With BLYP, we obtain for CrS (space group C2/c, #15) a formation energy of -0.5 eV/atom. In the lab, it shows a formation enthalpy of -155.65 kJ/mol, or -0.8066 eV/atom (monoclinic, 298 K).

Calculations on LiFePO4 (space group Pnma) with vdW-DF-cx yield a formation energy of -2.0 eV/atom. Experimentally, it has a formation enthalpy of -1616 kJ/mol (high-temperature drop calorimetry).

With PBE, we obtain for ThS (space group Fm-3m) a formation energy of -1.9 eV/atom. When it is measured, the formation enthalpy is -94.5 kcal/mol (single crystal, 298 K).

Calculations on rock-salt CsF (space group Fm-3m) with BEEF-vdW yield a formation energy of -2.8 eV/atom. Measurements on it find a formation enthalpy of -530.8 kJ/mol (B1, 298 K).

With r2SCAN0, we obtain for γ-CuI (space group F-43m, #216) a formation energy of -0.4 eV/atom. Experimentally, CuI (F-43m) has a formation enthalpy of -67.8 kJ/mol (298.15 K).

Calculations on wurtzite ZnS with HSE06 yield a formation energy of -1.0 eV/atom. In experiments on ZnS (zincblende, F-43m), the formation enthalpy is -206 kJ/mol (298.15 K).

With PBE, we obtain for AlYO3 perovskite a formation energy of -3.3 eV/atom. When AlYO3 (Pnma) is measured, the formation enthalpy is -1813.4 kJ/mol (perovskite, 298 K).

Calculations on RbTiO5P (space group Pna2_1, #33) with HSE06+D3 yield a formation energy of -2.8 eV/atom.

Calculations on defect chalcopyrite In2CdTe4 with B3LYP yield a formation energy of -0.6 eV/atom.

With vdW-DF2, we obtain for MoBr3 (space group Pmmn, #59) a formation energy of -0.6 eV/atom. As measured, MoBr3 (phase not stated) has a formation enthalpy of -283.7 kJ/mol (298.15 K, equilibrium measurements).

With MS2, we obtain for NaSi3BO8 (space group P-1) a formation energy of -2.7 eV/atom.

Calculations on AlB2-type YB2 with optB86b-vdW yield a formation energy of -0.7 eV/atom.

Calculations on CdSiP2 chalcopyrite with r2SCANh yield a formation energy of -0.3 eV/atom. Measurements on it find a formation enthalpy of -108.8 kJ/mol.

With PBE+D3, we obtain for gamma′-Ni3Al (space group Pm-3m) a formation energy of -0.5 eV/atom. In the lab, it shows a formation enthalpy of -36.6 kcal/mol (L1_2).

Calculations on xenotime-type LuPO4 with r2SCAN+D4 yield a formation energy of -3.3 eV/atom. When it is measured, the formation enthalpy is -1956 kJ/mol, or -3.378 eV/atom (powder, 298.15 K, oxide-melt solution calorimetry).

Calculations on cubic perovskite MnKF3 (space group Pm-3m, #221) with PBE+D3 yield a formation energy of -2.6 eV/atom.

Calculations on MoSi2-type Hf2Cu (space group I4/mmm) with MACE-MPA-0 (a learned potential that was trained on PBE), at its own relaxed structure and not DFT's yield a formation energy of -0.2 eV/atom.

Calculations on PbMg2 (space group Fm-3m, #225) with PBE+D3 yield a formation energy of 0.0 eV/atom. Experimentally, it has a formation enthalpy of -12.6 kcal/mol.

With HSEsol, we obtain for Ag2Lu (space group I4/mmm, #139) a formation energy of -0.3 eV/atom.

With r²SCAN, we obtain for BaHgSe2 (space group Pmc21) a formation energy of -1.3 eV/atom.

Calculations on spinel CdEr2S4 with r2SCAN+D3 yield a formation energy of -2.0 eV/atom.

With HSEsol, we obtain for Cr3C2 (space group Pnma) a formation energy of 0.2 eV/atom. Experimentally, it has a formation enthalpy of -87.8 kJ/mol (orthorhombic, 298 K).

Calculations on clinopyroxene MgCaSi2O6 with r²SCAN yield a formation energy of -3.2 eV/atom. Experimentally, MgCaSi2O6 (C2/c) has a formation enthalpy of -3200.6 kJ/mol (diopside, 298 K).

With HSE06, we obtain for B1 PbTe a formation energy of -0.5 eV/atom. Experiment gives it a formation enthalpy of -70.8 kJ/mol (altaite, 298.15 K).